Calculated properties

Calculations on Ba2 Ge4 Ni5 (C2/m) ((010) biaxial strain, ε = +0.8%) with DFT (PBEsol) yield a density of states within about 0.4 eV of the Fermi level of 0.594 states/eV per atom, an energy relative to the unstrained cell of 1.133 meV/atom and a mean in-plane stress, positive in tension of 1.187 GPa.
With rev-vdW-DF2, we obtain for S3 Sn1 Sr1 (R3m) (at 3 gigapascals) a lattice constant a of 3.991 Å, a lattice constant c of 24.94 Å, a density of 4.380 g/cm³, a mean distance to the nearest neighbour of 2.728 Å, a shortest distance from Sr to its first shell of neighbours of 2.793 Å and a longest distance from Sr to its first shell of neighbours of 3.034 Å.
Calculations on Mn3SiC (I4/mcm) with DFT (PBE) yield a largest spin moment on one atom of 1.830 μB.
With DFT (PBE), we obtain for potassium niobate (Amm2) (-1% uniaxial strain parallel to [100]) an energy relative to the unstrained cell of 0.993 meV/atom and a uniaxial stress, positive in tension of -2.365 GPa.
With r2SCAN meta-GGA, we obtain for PtCoO2 (R-3m) a density of states within about 0.2 eV of the Fermi level of 0.131 states/eV per atom.
In experiments on Au1 Li3 (Fm-3m), the volume is 15.64 Å³/atom (diffraction). With revPBE+D3(BJ), we obtain for Au1 Li3 (Fm-3m) a volume of 13 Å³ per atom.
Calculations on VBrCl (Cm) (-1% uniaxial strain along [100]) with PBE+D3(BJ) yield a largest spin moment on one atom of 2.312 μB, an energy relative to the unstrained cell of 0.366 meV/atom and a uniaxial stress, positive in tension of -0.530 GPa.
As measured, InP (F-43m) has a transverse speed of sound of 3.1 km/s. As measured, InP (zincblende, F-43m) has a Poisson's ratio of 0.37 (single crystal, 300 K, stress and strain within (111) plane, derived from measured elastic constants, ultrasound velocity), a Knoop hardness of 535 kgf/mm² (300 K), a longitudinal speed of sound of 5.13 km/s (300 K) and a Debye temperature of 321 K (300 K). Calculations on wurtzite InP (P63mc) with PET-OMAD-S+D3(BJ) (machine-learned potential) yield an elastic constant C44 of 26.39 GPa, a Poisson's ratio (Hill average) of 0.311, a Vickers hardness (empirical estimate) of 4.563 GPa, a longitudinal speed of sound in a polycrystal of 4.736 km/s, a transverse speed of sound in a polycrystal of 2.482 km/s and an elastic Debye temperature of 283.9 K.
Calculations on alpha-quartz-type iron phosphate (P3121) with DFT (PBEsol) (remark: not the ground state; doubtful) yield a mean electron mass of 9.19 electron masses.
With DFT (PBE), we obtain for a free-standing 2D crystal of indium monoselenide a lattice constant a of 4.109 Å, a lattice constant b of 11.26 Å, a mean distance to the nearest neighbour of 2.686 Å and a height between the outermost atoms of 3.391 Å.
Calculations on Ag3 Co1 Cu2 Sn6 (P-3m1) (+3% strain along [11-20], no Poisson relaxation) with DFT (PBEsol) yield a density of states within about 0.4 eV of the Fermi level of 0.482 states/eV per atom, an energy relative to the unstrained cell of 6.150 meV/atom and a uniaxial stress, positive in tension of 3.237 GPa.
Calculations on hexagonal InGaO3 (P63/mmc) with DFT (PBEsol) (remark: without LO-TO splitting) yield a top optical phonon of 648 cm⁻¹.
Calculations on FeCoNi2 (Pmm2) (+2.4% biaxial strain in the (100) plane, other dimensions held) with DFT (PBEsol) yield a density of states within about 0.4 eV of the Fermi level of 0.871 states/eV per atom, a spin polarisation near the Fermi level of -53.09 %, a largest spin moment on one atom of 2.794 μB, an energy relative to the unstrained cell of 17.02 meV/atom and a mean in-plane stress, positive in tension of 10.40 GPa.
Calculations on Ge2 Ta1 Zr1 (Pmm2) (at 10 gigapascals) with PET-MAD-S 1.6 (machine-learned potential) yield a volume of 17 Å³ per atom.
Calculations on technetium mononitride (P63/mmc) ((0001) biaxial strain, ε = +2.4%) with PW91 yield a theoretical band gap of 0.0 eV.
Calculations on InGaAlN3 (Imm2) with r2SCAN meta-GGA yield a mean electron mass of 0.18 electron masses.